{"compound": "CoNiCu", "space_group": "P3m1", "system": "-1% uniaxial strain along [1-100]", "method": "EAM (force field)", "volume [Å³/atom]": 11.2}
{"compound": "rock-salt InN", "method": "optB88-vdW", "volume [Å³/atom]": 13.3, "measured": "InN (P63mc): volume 15.39 Å³/atom (diffraction)"}
{"compound": "Al1 In1 N5 Sc3", "space_group": "R3m, no. 160", "system": "-2% uniaxial strain along [1-100]", "method": "PET-OMat-S (machine-learned potential)", "volume [Å³/atom]": 11.1}
{"compound": "Au2 F8 Mn1", "space_group": "P21/c, no. 14", "method": "PBE+U", "volume [Å³/atom]": 16.4}
{"compound": "ordered Si0.5Sn0.5", "space_group": "P3m1, no. 156", "method": "GGA-PBEsol", "volume [Å³/atom]": 26.7}
{"compound": "ordered AlP0.5Sb0.5", "space_group": "P-4m2, no. 115", "method": "r2SCAN meta-GGA", "volume [Å³/atom]": 24.7}
{"compound": "Hg1 Y1", "space_group": "Fm-3m, no. 225", "method": "DFT-LDA", "volume [Å³/atom]": 26.6, "measured": "Hg1 Y1 (Pm-3m): volume 24.96 Å³/atom (diffraction)"}
{"compound": "L12 MgAg3", "space_group": "Pm-3m", "method": "GGA-PBEsol", "volume [Å³/atom]": 17.0, "measured": "volume 17.34 Å³/atom (diffraction)"}
{"compound": "C2 Nb1 Si1", "space_group": "P3m1, no. 156", "method": "PET-OMAD-S (machine-learned potential)", "volume [Å³/atom]": 12.2}
{"compound": "Al", "space_group": "Im-3m, no. 229", "method": "GGA-PBE", "volume [Å³/atom]": 16.9, "measured": "Al (Fm-3m): volume 16.41 Å³/atom (diffraction)"}
{"compound": "Al2 B3 N6 Sc1", "space_group": "P-6m2, no. 187", "method": "rVV10", "volume [Å³/atom]": 13.0}
{"compound": "TiSi3C4", "space_group": "P3m1", "method": "GGA-PBEsol", "volume [Å³/atom]": 11.0}